First-principles data

Within PBEsol, Ba₂UCrO₆ (No. 225) is found to have a unit cell dimension a of 8.240 Å, a ρ_calc of 7.844 g/cc and a mean nearest-neighbour (NN) spacing of 2.185 Å. When it is measured, a = 8.297 Å (experimental value quoted from Galasso). Within r2SCAN+D3(BJ), C₁₆H₁₆N₂O₄ (No. 2) is found to have a unit cell dimension a of 6.664 Å, a lattice parameter b of 7.504 Å, a lattice constant c of 8.081 Å, a ρ_calc of 1.461 g/cc and a mean nearest-neighbour (NN) spacing of 1.142 Å. Experimentally, it has a = 6.719, b = 7.694, c = 8.246 Å (single crystal, 173 K, single-crystal X-ray diffraction, on the paper's own axes). VAu₃ (No. 194) was studied in r2SCAN, where its unit cell dimension a equals 5.815 Å, its lattice constant c equals 4.666 Å, its ρ_calc equals 15.60 g/cc and its mean nearest-neighbour (NN) spacing equals 2.858 Å. ordered In₀.₅Al₀.₅P₀.₅As₀.₅ (No. 156) was studied in r2SCAN, where its unit cell dimension a equals 4.073 Å, its lattice constant c equals 6.749 Å, its ρ_calc equals 4.243 g/cc and its mean nearest-neighbour (NN) spacing equals 2.479 Å. Within r2SCAN, ordered Ba₀.₇₅Sr₀.₂₅Mg (No. 123) (-1.5% uniaxial strain parallel to [001]) is found to have a unit cell dimension a of 4.389 Å, a lattice constant c of 16.73 Å, a ρ_calc of 3.075 g/cc, a mean nearest-neighbour (NN) spacing of 3.716 Å, a distance from barium to the closest atom in its first coordination shell of 3.766 Å and a distance from barium to the furthest atom in its first coordination sphere of 4.389 Å. Ta₂NbW₈ (No. 12) (at a pressure of 6 GPa) was studied in r2SCAN, where its unit cell dimension a equals 16.23 Å, its lattice parameter b equals 3.174 Å, its lattice constant c equals 7.125 Å, its ρ_calc equals 18.06 g/cc, its mean nearest-neighbour (NN) spacing equals 2.739 Å and its distance from tungsten to the closest atom in its first coordination shell equals 2.732 Å. Within r2SCAN, Mo₆Al₇ (No. 166) (-2% uniaxial strain parallel to [0001]) is found to have a unit cell dimension a of 5.048 Å, a lattice constant c of 25.89 Å, a ρ_calc of 6.667 g/cc, a mean nearest-neighbour (NN) spacing of 2.528 Å, a distance from molybdenum to the closest atom in its first coordination shell of 2.446 Å and a distance from molybdenum to the furthest atom in its first coordination sphere of 3.163 Å. Within r2SCAN, Ru₄PtNi (No. 6) (Pm-ordered) is found to have a unit cell dimension a of 2.705 Å, a lattice parameter b of 4.256 Å, a lattice constant c of 7.102 Å, a ρ_calc of 13.63 g/cc and a mean nearest-neighbour (NN) spacing of 2.603 Å. Within HSE06+D3, HfSnPtSe₆ (No. 146) (at a pressure of 2 GPa) is found to have a unit cell dimension a of 6.396 Å, a lattice constant c of 17.78 Å, a ρ_calc of 7.640 g/cc, a mean nearest-neighbour (NN) spacing of 2.545 Å, a distance from platinum to the closest atom in its first coordination shell of 2.510 Å and a distance from platinum to the furthest atom in its first coordination sphere of 2.512 Å. Within PBEsol, V2Cr2Al5 (Immm) (+2% biaxial strain in the (001) plane) is found to have a unit cell dimension a of 3.768 Å, a lattice parameter b of 8.275 Å, a lattice constant c of 8.196 Å, a ρ_calc of 4.429 g/cc, a mean nearest-neighbour (NN) spacing of 2.594 Å and a distance from vanadium to the furthest atom in its first coordination sphere of 2.931 Å. Within r2SCAN, YGe₂ (No. 141) (+2% (001) biaxial strain) is found to have a unit cell dimension a of 4.048 Å, a lattice constant c of 16.26 Å, a ρ_calc of 5.839 g/cc, a mean nearest-neighbour (NN) spacing of 2.730 Å, a distance from germanium to the closest atom in its first coordination shell of 2.528 Å and a distance from germanium to the furthest atom in its first coordination sphere of 2.549 Å. Experiment gives unstrained YGe2 (ThSi2 type, I41/amd) a = 4.064, c = 13.669 Å (powder X-ray diffraction). Na2GaI3 (C2/m) (Immm order) was studied in HSE06, where its unit cell dimension a equals 8.026 Å, its lattice parameter b equals 13.92 Å, its lattice constant c equals 4.626 Å, its ρ_calc equals 3.904 g/cc and its mean nearest-neighbour (NN) spacing equals 3.251 Å. Ga4P2AsSb (P3m1) (+3% biaxial strain in the (0001) plane) was studied in r2SCAN, where its unit cell dimension a equals 4.119 Å, its lattice constant c equals 13.09 Å, its ρ_calc equals 4.640 g/cc, its mean nearest-neighbour (NN) spacing equals 2.438 Å, its distance from phosphorus to the closest atom in its first coordination shell equals 2.364 Å and its distance from phosphorus to the furthest atom in its first coordination sphere equals 2.481 Å. Mg₂Pd₅Ag₃Au₂ (No. 8) (at a pressure of 2.5 GPa) was studied in r2SCAN, where its unit cell dimension a equals 11.93 Å, its lattice parameter b equals 4.028 Å, its lattice constant c equals 8.838 Å, its ρ_calc equals 11.35 g/cc, its mean nearest-neighbour (NN) spacing equals 2.769 Å and its distance from gold to the closest atom in its first coordination shell equals 2.766 Å. WCoNi₂ (No. 139) was studied in r2SCAN, where its unit cell dimension a equals 3.504 Å, its lattice constant c equals 7.478 Å, its ρ_calc equals 13.03 g/cc and its mean nearest-neighbour (NN) spacing equals 2.478 Å. Within HSE06, fergusonite LuNbO4 (C2/c) is found to have a unit cell dimension a of 6.982 Å, a lattice parameter b of 10.86 Å, a lattice constant c of 5.039 Å, a ρ_calc of 7.729 g/cc, a mean nearest-neighbour (NN) spacing of 1.937 Å and an angle β between the conventional lattice vectors a and c of 131.7 degrees. In the lab, LuNbO4 (C2/c) shows a = 6.981, b = 10.827, c = 5.041 Å (single crystal, single-crystal X-ray diffraction, on the paper's own axes). Ag₂CuIn₄ (No. 12) was studied in r2SCAN, where its unit cell dimension a equals 12.49 Å, its lattice parameter b equals 4.365 Å, its lattice constant c equals 5.756 Å, its ρ_calc equals 8.279 g/cc, its mean nearest-neighbour (NN) spacing equals 2.687 Å and its angle β between the conventional lattice vectors a and c equals 109.2 degrees. Within r2SCAN, NaLiBa2Nb4O12 (I4/mmm) is found to have a unit cell dimension a of 8.031 Å, a lattice constant c of 8.063 Å, a ρ_calc of 5.544 g/cc and a mean nearest-neighbour (NN) spacing of 2.161 Å. Within PBEsol, Y₂Ni₃MnGe₄ (No. 115) is found to have a unit cell dimension a of 3.986 Å, a lattice constant c of 9.890 Å, a ρ_calc of 7.392 g/cc and a mean nearest-neighbour (NN) spacing of 2.495 Å. Within r2SCAN, ThCuPO (No. 129) (-2% (110) biaxial strain) is found to have a unit cell dimension a of 3.888 Å, a lattice constant c of 8.140 Å, a ρ_calc of 9.251 g/cc, a mean nearest-neighbour (NN) spacing of 2.377 Å, a distance from phosphorus to the closest atom in its first coordination shell of 2.377 Å and a distance from phosphorus to the furthest atom in its first coordination sphere of 2.377 Å. Experimentally, unstrained ThCuPO (P4/nmm) has a = 3.894 Å. Within r2SCAN, CrRh₂ (No. 139) is found to have a unit cell dimension a of 2.666 Å, a lattice constant c of 10.97 Å, a ρ_calc of 10.99 g/cc and a mean nearest-neighbour (NN) spacing of 2.548 Å. Within r2SCAN, Ni₉Al₂Si (No. 123) (at a pressure of 3 GPa) is found to have a unit cell dimension a of 3.489 Å, a lattice constant c of 10.46 Å, a ρ_calc of 7.962 g/cc, a mean nearest-neighbour (NN) spacing of 2.445 Å, a distance from aluminum to the closest atom in its first coordination shell of 2.467 Å and a distance from aluminum to the furthest atom in its first coordination sphere of 2.500 Å. Within r2SCAN, V₁₁Mn (No. 71) is found to have a unit cell dimension a of 4.174 Å, a lattice parameter b of 5.930 Å, a lattice constant c of 12.56 Å, a ρ_calc of 6.574 g/cc and a mean nearest-neighbour (NN) spacing of 2.530 Å. Mo₅Ru₃Ni₂ (No. 8) (at a pressure of 10 GPa) was studied in r2SCAN, where its unit cell dimension a equals 9.891 Å, its lattice parameter b equals 2.673 Å, its lattice constant c equals 10.25 Å, its ρ_calc equals 11.05 g/cc and its mean nearest-neighbour (NN) spacing equals 2.560 Å. Within rev-vdW-DF2, Zr₂TaTe₆ (No. 12) is found to have a unit cell dimension a of 15.03 Å, a lattice parameter b of 3.833 Å, a lattice constant c of 9.456 Å, a ρ_calc of 7.278 g/cc, a mean nearest-neighbour (NN) spacing of 2.854 Å and an angle β between the conventional lattice vectors a and c of 109.0 degrees. Pb₂TiO₄ (No. 139) (at a pressure of 12 GPa) was studied in HSE06, where its unit cell dimension a equals 3.807 Å, its lattice constant c equals 12.55 Å, its ρ_calc equals 9.612 g/cc and its mean nearest-neighbour (NN) spacing equals 2.070 Å. PtNi₂Si₄ (No. 166) was studied in r2SCAN, where its unit cell dimension a equals 3.669 Å, its lattice constant c equals 24.44 Å, its ρ_calc equals 7.430 g/cc and its mean nearest-neighbour (NN) spacing equals 2.341 Å. Within r2SCAN, perovskite SrBiO₃ is found to have a unit cell dimension a of 5.957 Å, a lattice parameter b of 6.140 Å, a lattice constant c of 10.38 Å, a ρ_calc of 7.355 g/cc, a mean nearest-neighbour (NN) spacing of 2.225 Å and an angle β between the conventional lattice vectors a and c of 125.0 degrees. Experimentally, SrBiO3 (P21/c) has a = 5.948 Å (diffraction refinement in P21/n, on the paper's own axes). Within r2SCAN, ordered AlAs₀.₄Sb₀.₆ (No. 166) (+1% uniaxial strain parallel to [0001]) is found to have a unit cell dimension a of 3.833 Å, a lattice constant c of 50.45 Å, a ρ_calc of 5.043 g/cc, a mean nearest-neighbour (NN) spacing of 2.725 Å, a distance from aluminum to the closest atom in its first coordination shell of 2.644 Å and a distance from aluminum to the furthest atom in its first coordination sphere of 2.908 Å. TiCo₄Ni₃ (No. 139) (at a pressure of 9 GPa) was studied in PBEsol, where its unit cell dimension a equals 3.977 Å, its lattice constant c equals 10.60 Å, its ρ_calc equals 9.112 g/cc, its mean nearest-neighbour (NN) spacing equals 2.345 Å and its avg. NN distance at the Ni site (14 neighbors) equals 2.539 Å. Within r2SCAN, hexagonal WC (No. 187) (+2.4% uniaxial strain parallel to [11̄00]) is found to have a unit cell dimension a of 2.960 Å, a lattice constant c of 2.828 Å, a ρ_calc of 15.39 g/cc, a mean nearest-neighbour (NN) spacing of 2.201 Å, a distance from tungsten to the closest atom in its first coordination shell of 2.201 Å and a distance from tungsten to the furthest atom in its first coordination sphere of 2.222 Å. As measured, unstrained WC (P-6m2) has a density of 15.7 g/cm³ (pore-free). As measured, unstrained WC (simple hexagonal, P-6m2) has a = 2.906, c = 2.837 Å (298 K). Within r2SCAN, YbPt₂ (No. 227) is found to have a unit cell dimension a of 7.576 Å, a ρ_calc of 17.21 g/cc and a mean nearest-neighbour (NN) spacing of 2.832 Å. Measurements on it find a = 7.381 Å (diffraction).